First-principles data

Q: What does r2SCAN+rVV10 give for TlSbO<sub>3</sub> in Fd-3m?
A: The theoretical energy band gap is 0.17 eV.

Task: estimate the embedded-cluster CASCI(3,5) on r2SCAN orbitals result for K<sub>2</sub>SiF<sub>6</sub>:Mn4+ (P = 8 GPa).
Answer: ²E energy 1.791 eV, Stokes shift ΔE<sub>S</sub>(⁴T_2) 0.366 eV and emitted photon energy 1.791 eV

Q: What does our DFT code (PBEsol) give for ZrO2: monoclinic ZrO2 with 1 Cl, 1 Nb and 1 O added, and 1 Zr removed, structure e8fcc4?
A: The energy relative to the starting structure is -0.38 eV.

Q: What does r2SCAN give for TaSi2 in Cmcm?
A: The crystallographic density D<sub>x</sub> is 8.80 g cm⁻³, the atomization energy per atom is 6.02 eV atom⁻¹ and the density of states at the Fermi energy is 0.367 per eV per atom.
Experimentally, TaSi2 (C40, P6222) has a density of 9.1 g/cm³.

Task: estimate the PBE result for a (100)-oriented SrSi2-type BaSi<sub>2</sub> surface.
Answer: surface formation energy 0.70 J m⁻²

Q: What does PBEsol give for a layer of wurtzite-phase SiC 8 micrometres thick containing 2 × 10¹⁵ dopants per cubic centimetre?
A: The mixing energy relative to the binary end members is 0.6 meV atom⁻¹.

Task: estimate the r2SCAN result for CsBa<sub>2</sub>PdH<sub>5</sub> in I4/mcm.
Answer: volume 19.6 Å³/atom

Q: What does r2SCAN give for PON in Cc?
A: The total magnetic moment per atom is 0.00 μB per atom.

Q: What does r2SCAN+rVV10 give for a (112)-oriented SrCaPdO<sub>3</sub> surface in Imm2 (remark: may be polar)?
A: The surface formation energy is 1.44 J m⁻².

Q: What does r2SCAN give for Zr3Mo2Al3B in P63/mcm?
A: The heat of formation is -0.49 eV atom⁻¹.

Q: What does LDA give for Zr<sub>3</sub>Co<sub>2</sub>RuSb<sub>3</sub> in I-4m2?
A: The heat of formation is -0.74 eV atom⁻¹.

Task: estimate the r2SCAN result for a (001)-oriented Rh<sub>2</sub>Ge surface in Pnma.
Answer: surface formation energy 1.95 J m⁻²

Task: estimate the r2SCAN result for NbBS in R-3m.
Answer: volume 14.6 Å³/atom

Q: What does our DFT code (LDA) give for TiC-gated stack of 2.1-nm-thick HfO<sub>2</sub> on 0.5-nm-thick SiO<sub>2</sub> whose oxygen plane lacks 3 of its atoms, whose contact plane lacks 4 and whose second plane hosts 3 N and 1 O?
A: The gate threshold voltage is -0.0804 V, the log₁₀ of the gate current density J<sub>g</sub> is -2.39 A/cm², the channel charge per unit area is 14.2 10¹²/cm², the effective work function φ<sub>eff</sub> is 4.12 eV and the interface separation work (W<sub>sep</sub>) is 11.4 J m⁻².

Task: estimate the r2SCAN result for CsBeScTe<sub>3</sub> in Cmcm.
Answer: heat of formation -1.16 eV atom⁻¹

Q: What does a hybrid's calculation of manganese's light (HSE06 ΔSCF on r2SCAN+U's structure, scaled to measurement) give for CaH<sub>2</sub>P<sub>2</sub>O<sub>7</sub> in C2/c?
A: The Mn²⁺ emission energy is 2.22 eV.

Q: What does r2SCAN+rVV10 give for Ta<sub>9</sub>Bi in C2/m (NSP calculation)?
A: The heat of formation is 0.05 eV atom⁻¹.

Q: What does r2SCAN give for a (11-20)-oriented rhombohedral LaGaO<sub>3</sub> surface in R-3c?
A: The surface formation energy is 1.19 J m⁻².

Task: estimate the r2SCAN+rVV10 result for Ca<sub>2</sub>ZnBi<sub>2</sub> in Cmc2<sub>1</sub>.
Answer: heat of formation -0.79 eV atom⁻¹

Task: estimate the r2SCAN+rVV10 result for LaBO<sub>3</sub> in Pnma.
Answer: volume 12.2 Å³/atom
As measured, LaBO3 (Pnma) has a volume of 12.52 Å³/atom (diffraction).

Q: What does r2SCAN give for a (010)-oriented CaAg surface in Cmcm?
A: The vacuum work function is 2.65 eV.

Task: estimate the VASP (PBEsol with hybrid band edges) result for SnS with Na impurities at 10^18.3 cm⁻³, grown at 650 °C under conditions corresponding to 1 on a scale from anion-poor (0) to anion-rich (1) (remark: in holes, at the solubility limit).
Answer: log10 of the maximum achievable doping in cm⁻³ 20.48

Q: What does r2SCAN give for PaAuHg<sub>2</sub> in Fm-3m?
A: The total magnetic moment per atom is 0.00 μB per atom.

Task: estimate the r2SCAN result for Ca2MgTeO6 in R-3.
Answer: total magnetic moment per atom 0.00 μB per atom

Q: What does VASP (PBE) give for +2%-strained (111)-oriented diamond with a mixed 2:1 fluorine/hydrogen termination?
A: The ΔE<sub>graft</sub> is 0.703 eV per site.

Task: estimate the r2SCAN+rVV10 result for Zr<sub>3</sub>Tl<sub>2</sub>P<sub>2</sub> in P-3m1.
Answer: heat of formation -0.78 eV atom⁻¹

Task: estimate the PBE result for a (110)-oriented B2 CoAl surface in Pm-3m (NSP calculation).
Answer: surface formation energy 2.13 J m⁻²

Q: What does r2SCAN give for TaO(AsO<sub>4</sub>) in Pnma?
A: The crystallographic density D<sub>x</sub> is 5.05 g cm⁻³, the energy relative to competing phases is -50 meV atom⁻¹ and the atomization energy per atom is 5.79 eV atom⁻¹.

Q: What does r2SCAN give for K<sub>3</sub>GaV<sub>2</sub>O<sub>8</sub> in P-3m1?
A: The crystallographic density D<sub>x</sub> is 3.45 g cm⁻³, the energy relative to competing phases is 7 meV atom⁻¹ and the atomization energy per atom is 5.10 eV atom⁻¹.

Task: estimate the PBE result for CaPt in Pm-3m.
Answer: volume 21.3 Å³/atom

Q: What does r2SCAN give for RbMgScF<sub>6</sub> in F-43m?
A: The crystallographic density D<sub>x</sub> is 3.39 g cm⁻³, the energy relative to competing phases is 28 meV atom⁻¹ and the atomization energy per atom is 5.15 eV atom⁻¹.

Q: What does r2SCAN give for CaMgNi<sub>4</sub> in F-43m?
A: The total magnetic moment per atom is 0.23 μB per atom.